Calculated properties

1. Ga3CoTi2 (space group P4/mmm): PET-OMat-S (machine-learned potential) average volume per atom 15 A^3/atom
2. aluminum vanadate (AlVO4) (space group F-43m): PET-MAD-S 1.6 (machine-learned potential) average volume per atom 21 A^3/atom
3. strontium scandate (SrSc2O4) (space group Ama2): SevenNet-0 (machine-learned potential) average volume per atom 18 A^3/atom
4. ordered AgIn0.5Ga0.5O2 (space group Pmma): PET-OMat-S (machine-learned potential) average volume per atom 14 A^3/atom
5. Ca3Al4Ga2 (space group P-62m): DFT-PBEsol average volume per atom 21 A^3/atom
6. AlAuZr (space group P6_3/mmc), uniaxial strain ε = -1.5% along [11-20]: PET-OMAD-S (machine-learned potential) average volume per atom 18 A^3/atom
7. HfCu2Sr2Se5 (space group C2/m): DFT-r2SCAN average volume per atom 23 A^3/atom
8. ordered In0.4Ga0.6P0.4As0.6 (space group Imm2), -2% biaxial strain parallel to (001): DFT-r2SCAN average volume per atom 23 A^3/atom
9. ScInN2 (space group Pmmm): PET-OMAD-S (machine-learned potential) average volume per atom 12 A^3/atom
10. MoBa3O6 (space group C2/m), +0.75% biaxial strain parallel to (001): HISS+SOC average volume per atom 17 A^3/atom
11. wurtzite cadmium sulfide, uniaxial strain ε = -2.25% along [1-100]: DFT-PBEsol average volume per atom 24 A^3/atom; vs observed: unstrained CdS (P63mc): volume = 25.12 Å³/atom (diffraction)
12. InGa6P5As2 (space group R3m), -0.75% uniaxial strain along [11-20]: DFT-PBEsol average volume per atom 21 A^3/atom